Computed values

## K<sub>3</sub>NbO<sub>8</sub> (potassium niobium oxide) [I-42m, no. 121], ε<sub>biax</sub> = +2% in the (110) plane
PBEsol results
remark: doubtful
harmonic mean of the directional hole effective masses: 3.861 m_0

## Mn1 Sb1 Te3 [C2/m, no. 12]
LDA results
formation energy from the elements: -0.01 eV per atom

## B1 ScSb
r2SCAN results
volume: 25.5 Å³ per atom
experiment: volume = 25.14 Å³/atom (diffraction)

## SnGe (tin germanide) [P-3m1, no. 164]
PET-MAD-S 1.6 (machine-learned potential) results
compression modulus: 47 GPa

## S2 Se4 Sn3 [P3m1, no. 156]
r²SCAN+D3(BJ) results
volume: 25.2 Å³ per atom

## Al1 C1 Ga1 O1 [P3m1, no. 156], +3.6% axial strain in the [0001] direction
PBEsol results
wavenumber of the lowest-lying optical phonon at the Brillouin zone centre (negative if imaginary): 148.6 cm^-1

## intermetallic MnFePtCo [P4mm, no. 99], -3% axial strain in the [001] direction
PBEsol results
net magnetic moment μ: 2.15 Bohr magnetons per atom

## RuPdCo<sub>2</sub>Ge<sub>4</sub> (ruthenium palladium cobalt germanide) [Pm, no. 6]
PET-OMat-S (machine-learned potential) results
formation energy from the elements: -0.24 eV per atom

## In<sub>2</sub>GaAlO<sub>6</sub> (indium gallium aluminum oxide) [R3, no. 146], -1% axial strain in the [0001] direction
PBEsol results
harmonic mean of the directional hole effective masses: 1.738 m_0
strain-induced change in total energy: 0.812 meV atom⁻¹
applied uniaxial stress (σ > 0 for tension): -2.116 GPa

## InAlO3 [Cm]
PBE results
calculated E<sub>gap</sub>: 2.06 eV

## PbTi<sub>2</sub>SnO<sub>6</sub> (lead titanium tin oxide) [P4mm, no. 99], ε<sub>biax</sub> = -1.5% in the (110) plane
PBEsol results
harmonic mean of the directional hole effective masses: 0.430 m_0
strain-induced change in total energy: 2.877 meV atom⁻¹
mean in-plane stress (negative in compression): -2.194 GPa

## HfTiZr<sub>2</sub>O<sub>8</sub> (hafnium titanium zirconium oxide) [I-42m, no. 121]
PBE results
wavenumber of the lowest-lying optical phonon at the Brillouin zone centre (negative if imaginary): 98.61 cm^-1
one-third of the trace of the high-frequency dielectric tensor: 5.587
orientationally averaged refractive index in the long-wavelength limit: 2.364
birefringence n<sub>∥</sub> − n<sub>⊥</sub> relative to the optic axis: -0.166